Simulation summary

Within HSE06, TaSi in Cmcm is found to have a lowest optical phonon frequency at Γ (imaginary shown as negative) of 146.2 cm^-1.
Within PBEsol, B2CaO6Sn in R-3c, no. 167 is found to have a heat of formation of -2.48 eV atom⁻¹.
Al3Cu2La in P6/mmm, no. 191 was studied in r2SCAN+rVV10, where its computed band-gap energy equals 0.00 eV.
Bi4CdGa4Se in R3m, no. 160 was studied in BEEF-vdW, where its heat of formation equals -0.11 eV atom⁻¹.
Ag2CdGeSe2Te2 in C2, no. 5 (+0.75% (100) biaxial strain) was studied in PBEsol, where its lowest optical phonon frequency at Γ (imaginary shown as negative) equals 27.54 cm^-1.
Within r2SCAN+D3(BJ), Nb4S5Se3 in P3m1, no. 156 (remark: without LO-TO splitting) is found to have a highest Γ-point phonon frequency of 387 cm^-1.
AlGaTe2 in P-6m2, no. 187 was studied in HSE06+D3 (remark: without LO-TO splitting), where its highest Γ-point phonon frequency equals 443 cm^-1.
Within r2SCAN, GaOPS3 in P1, no. 1 (+2.4% strain applied along the [001] axis) is found to have an elastic strain energy of 1.246 meV per atom and a uniaxial tensile stress (negative in compression) of 0.805 GPa.
LaCuO3 in R-3c (+2.4% uniaxial strain along [0001], other dimensions held) was studied in r2SCAN, where its DOS within ~0.2 eV of EF equals 0.265 states/eV per atom, its elastic strain energy equals 5.872 meV per atom and its uniaxial tensile stress (negative in compression) equals 6.619 GPa.
In experiments on F3RbZn (P63/mmc), the volume is 14.50 Å³/atom (diffraction). cubic F3RbZn was studied in r2SCAN, where its volume equals 13.9 Å3/atom.
Within r2SCAN, ZrNbCN in Pmma is found to have a room-temperature resistivity of 26.6 μΩ·cm.
Within r2SCAN, GdKTe2 in R-3m, no. 166 (+0.8% strain applied along the [0001] axis) (remark: without LO-TO splitting) is found to have a highest Γ-point phonon frequency of 147 cm^-1.
Pt5S3Se5Te2 in P3m1, no. 156 was studied in optB86b-vdW, where its volume equals 20.9 Å3/atom.
Within HSE06, Cs2F6InRb in Fm-3m, no. 225 is found to have a computed smallest valence-to-conduction band gap at the same k-point of 7.915 eV.
Within PET-MAD-S 1.6 (machine-learned potential), GePdTe in Pmn21, no. 31 is found to have a bulk modulus of 93 GPa.
Within r2SCAN, Mo2TaV in C2/m, no. 12 is found to have a volume of 15.6 Å3/atom.